Computed values

| crystal | space group | system | lab value | functional | remark | result |
|---|---|---|---|---|---|---|
| rhombohedral Tl₃SiTe₃ | No. 148 | - | Tl3SiTe3 (triclinic, P-1): density 7.37 g/cm³ (X-ray density from lattice parameters) | r2SCAN meta-GGA | - | density 6.92 g/cm³; energy above competing phases 27 meV/atom; cohesive energy 2.84 eV/atom |
| cubic Cs₂RbAsF₆ | No. 225 | - | - | HSE06 hybrid DFT | - | theoretical least direct gap 5.83 eV; density 4.17 g/cm³; energy above competing phases 58 meV/atom |
| orthorhombic perovskite CdHfO₃ | - | - | - | r2SCAN meta-GGA | - | volume 12.4 Å³/atom |
| Rb2TlSbI6 | R3 | - | - | r2SCAN meta-GGA | - | magnetic moment 0.00 μB/atom |
| monoclinic PdSeS | No. 4 | gap: HSE06, wavelength: 2000, thickness: 500 | - | r2SCAN+rVV10 with independent particles and HSE06's gap, where absorption reaches 1 per μm | by direct transitions alone, 0.39 eV above the indirect gap | photon energy at which absorption reaches 1 per μm 1.74 eV |
| orthorhombic ZrGa₂ | No. 65 | - | volume 17.69 Å³/atom (diffraction) | DFT (PBE) | - | volume 18.1 Å³/atom |
| monoclinic Lu₂Ge₂O₇ | No. 12 | - | - | DFT (PBEsol) | - | magnetic moment 0.00 μB/atom |
| monoclinic NiFeO(PO₄) | No. 15 | - | - | HSE06 hybrid DFT | - | band gap by HSE06 3.12 eV |
| orthorhombic YO(OH) | No. 31 | - | - | r2SCAN+rVV10 | - | volume 11.4 Å³/atom |
| PNH3I3 | Cm | - | - | optB86b-vdW | - | theoretical band gap 1.64 eV |
| monoclinic FeOsO₄ | No. 13 | - | - | r2SCAN+U | - | largest atomic moment 3.86 μB; magnetisation 0.00 T; lead of parallel spins over the best other order -70 meV per magnetic atom |
| orthorhombic CsCu₂NbSe₄ | No. 40 | - | - | DFT (PBE) | - | magnetic moment 0.00 μB/atom |
| monoclinic La₂Hf₄O₁₁ | No. 8 | - | - | r2SCAN meta-GGA | - | density 8.94 g/cm³; cohesive energy 7.60 eV/atom |
| triclinic Si₃H(NH₂)NCl₇ | No. 1 | - | - | r2SCAN+D4 | - | density 1.83 g/cm³; energy above competing phases 65 meV/atom |
| monoclinic Rb₂AgAuBr₆ | No. 12 | - | - | r2SCAN+rVV10 | - | magnetic moment 0.00 μB/atom |
| VBO4 | I41/amd | - | - | DFT (PBE) | - | volume 8.1 Å³/atom |